Simulation summary

Formula & Space group & Case & Method & Result & experimental value \\
\hline
NbPd & P4/mmm, tetragonal & - & r²SCAN & magnetic moment 0.00 μB/atom & - \\
LiPd2Cd & P4/mmm, tetragonal & - & r²SCAN & density 8.92 g/cm³; energy above competing phases 6 meV/atom; cohesive energy 3.17 eV/atom; states at Fermi level 0.27 per eV per atom & - \\
Zr2TlC & P63/mmc & - & r²SCAN & theoretical band gap 0.00 eV & - \\
Tl3PO4 & P6_3, hexagonal & - & r²SCAN & electronic permittivity by r2SCAN 4.68 & - \\
La4Pt3 & I-43d & - & PBEsol, quasi-harmonic to first order & mean linear thermal expansion at 300 K by PBEsol 12.5 10⁻⁶/K; mean linear thermal expansion from 300 to 1000 K by PBEsol 12.6 10⁻⁶/K; mean Grüneisen parameter at 300 K by PBEsol 1.58; thermal pressure coefficient at 300 K by PBEsol 2.54 MPa/K & - \\
Li3TaSe4 & P-43m, cubic & - & an independent-particle absorption spectrum (r²SCAN+rVV10, shifted to HSE06's gap) & birefringence at 589 nm 0.000; refractive index at 589 nm 2.14; theoretical height of the onset of absorption above the band gap 0.37 eV & - \\
K2AgPdCl5 & P4/mmm, tetragonal & - & HSE & formation energy -1.29 eV/atom & - \\
Nowotny–Juza LiZnAs & - & - & HSE06, on the structure from r²SCAN, of the electrons alone, at long wavelengths & birefringence in HSE06 0.000; refractive index in HSE06 3.107 & - \\
CsClF & I4/mmm, tetragonal & - & r²SCAN, of the electrons alone, at long wavelengths & refractive index 1.622; birefringence 0.401 & - \\
ThAu2 & P6/mmm, hexagonal & - & GGA-PBEsol & ratio of the highest to the lowest resistivity by direction 1.28; phonon-limited resistivity at 300 K along the best direction 15.81 μΩ cm; resistivity at 300 K of a square wire 8 nm wide 25.7 μΩ cm; Drude lifetime of the electrons at 300 K 12.2 fs; plasma energy in PBEsol 4.67 eV; phonon-limited resistivity at 77 K by Ziman's formula 4.06 μΩ cm & - \\
alpha-TiNI & - & - & r²SCAN+D4 & density 4.96 g/cm³ & - \\
Zr3O & P6322 & wavelength: 633, thickness: 10 & r²SCAN & chroma C* 3; share of sunlight that a flat surface absorbs 45 %; transmittance of daylight through a film 10 nm thick 20 %; width of the hyperbolic range of photon energy 0.00 eV; contrast of the reflectance between polarisations at 633 nm 7 points & - \\
Hg3SnF6 & R-3, rhombohedral & - & the Bethe-Salpeter equation (on r²SCAN's bands) & binding energy of the lowest singlet exciton by the Bethe-Salpeter equation 0.788 eV; height of the first bright exciton above the lowest singlet 0.000 meV; separation of the lowest singlet from the first that isn't dark 0.000 meV; total oscillator strength of the first bright exciton 8.96 per nm³; best-polarised oscillator strength of the first bright exciton 26.9 per nm³; height of the lowest singlet exciton above the lowest triplet 861.1 meV & - \\
BaHf(AsO4)2 & C2/m, monoclinic & - & r²SCAN & magnetic moment 0.00 μB/atom & - \\
AgScTe2 & P-3m1, trigonal & - & r²SCAN+rVV10 & magnetic moment 0.00 μB/atom & - \\
K2PdTe2 & Immm, orthorhombic & - & r²SCAN+rVV10 & magnetic moment 0.00 μB/atom & - \\
Na3Au & Cmme, orthorhombic & - & GGA-PBEsol & density 3.91 g/cm³; states at Fermi level 0.36 per eV per atom & - \\
InBF4 & F-43m & - & r²SCAN+rVV10 & volume 15.9 Å³/atom & InBF4 (Pnma): volume 16.09 Å³/atom (diffraction) \\
PbV2Cl6 & R3 & - & r²SCAN+rVV10 & largest atomic moment 2.45 μB; magnetisation 0.00 T; lead of parallel spins over the best other order -12 meV per magnetic atom & - \\
CaZnAsF & P4/nmm, tetragonal & temperature: 300 & Boltzmann equation in PET-MAD, on a structure that the potential relaxed and DFT didn't & share of the lattice thermal conductivity that is tunnelling between modes at 300 K by the Boltzmann equation in a learned potential 7 %; share of the heat-carrying phonons' scattering that is by four-phonon collisions at 300 K by the Boltzmann equation in a learned potential 10 %; free path beyond which half of the heat is carried at 300 K by the Boltzmann equation in a learned potential 8.7 nm & - \\
In2O & P-3m1, trigonal & - & HSE06+D3 & formation energy -0.60 eV/atom & - \\
Sc2Pt2SnTe & P-4m2 & - & optB86b-vdW & density 9.32 g/cm³; energy above competing phases 15 meV/atom & - \\
Li2TiWO6 & R3, rhombohedral & - & PBEsol, fully quasi-harmonic & mean linear thermal expansion at 300 K in the full quasi-harmonic approximation by PBEsol 14.6 10⁻⁶/K & - \\
KV3O6(SeO3)(TeO3) & P6_3, hexagonal & - & r²SCAN & largest transverse coefficient e31,f of a clamped film 0.21 C/m²; largest harvesting figure e31,f²/ε 0.5 GPa & - \\